DFT results

formula, space group, case, theory, remark, result, experiment
Cu1 Sn2, "Pnma, No. 62", -, DFT-r2SCAN, -, a-axis lattice constant 5.357 angstrom; lattice parameter b 4.101 angstrom; unit-cell edge length c 11.69 angstrom; theoretical density 7.786 g/cm^3; average nearest-neighbor distance ⟨d_NN⟩ 2.684 angstrom; minimum interatomic distance 2.563 angstrom, -
As3 In4 P1, "P2221, No. 17", "Si on the As site (SiAs) (site 3 of 3), 1 out of 12", DFT-r2SCAN, -, a-axis lattice constant 6.036 angstrom; lattice parameter b 12.17 angstrom; unit-cell edge length c 6.037 angstrom; average distance from the dopant site to its 4 nearest neighbors 2.583 angstrom; relative change in volume per atom -0.193 %, -
N2 Si1, "Pa-3, No. 205", -, DFT-HSE06, -, a-axis lattice constant 4.419 angstrom; theoretical density 4.317 g/cm^3; average nearest-neighbor distance ⟨d_NN⟩ 1.598 angstrom; minimum interatomic distance 1.454 angstrom, a = 4.437 Å
Al1 Rh5, "Cmmm, No. 65", "In on the Al site (InAl), 1 out of 6", DFT-r2SCAN, -, a-axis lattice constant 3.803 angstrom; lattice parameter b 11.50 angstrom; unit-cell edge length c 3.803 angstrom; average distance from the dopant site to its 12 nearest neighbors 2.750 angstrom; relative change in volume per atom 1.173 %, -
PbCdOCl2, P21/c, -, DFT-HSE06, -, a-axis lattice constant 6.397 angstrom; lattice parameter b 12.35 angstrom; unit-cell edge length c 6.002 angstrom, -
As2 Ga3 In1 N2, "Pm, No. 6", -, DFT-r2SCAN, -, a-axis lattice constant 6.078 angstrom; lattice parameter b 3.664 angstrom; unit-cell edge length c 6.375 angstrom, -
Ag4 Au5 Pt1, "P4/mmm, No. 123", "Cd on the Ag site (CdAg) (site 1 of 2), 1 out of 16", DFT-r2SCAN, -, a-axis lattice constant 2.905 angstrom; unit-cell edge length c 20.38 angstrom; average distance from the dopant site to its 12 nearest neighbors 2.911 angstrom; relative change in volume per atom 0.401 %, -
As4 Cu3 Mn1 Sr2, "P-4m2, No. 115", "Sb on the As site (SbAs) (site 2 of 3), 1 out of 16", DFT-PBEsol, not the ground state, a-axis lattice constant 4.292 angstrom; unit-cell edge length c 10.14 angstrom; average distance from the dopant site to its 4 nearest neighbors 2.593 angstrom; relative change in volume per atom 1.218 %, -
Mg5 Zn1, "Pmmm, No. 47", "Cd on the Zn site (CdZn), 1 out of 12", DFT-PBEsol, -, a-axis lattice constant 3.120 angstrom; lattice parameter b 3.143 angstrom; unit-cell edge length c 12.83 angstrom; average distance from the dopant site to its 12 nearest neighbors 2.988 angstrom; relative change in volume per atom 0.509 %, -
Ir1 Mg4 Rh3, "R-3m, No. 166", "Al on the Mg site (AlMg) (next to 3 Ir and 5 Rh), 1 out of 16", DFT-r2SCAN, -, a-axis lattice constant 4.358 angstrom; unit-cell edge length c 21.37 angstrom; average distance from the dopant site to its 8 nearest neighbors 2.604 angstrom; relative change in volume per atom -0.775 %, -
RuFeCoGa, F-43m, -, DFT-r2SCAN, -, a-axis lattice constant 5.845 angstrom, -
As5 Ga4 In4 Sb3, "Amm2, No. 38", -, DFT-r2SCAN, -, a-axis lattice constant 4.276 angstrom; lattice parameter b 8.583 angstrom; unit-cell edge length c 24.30 angstrom, -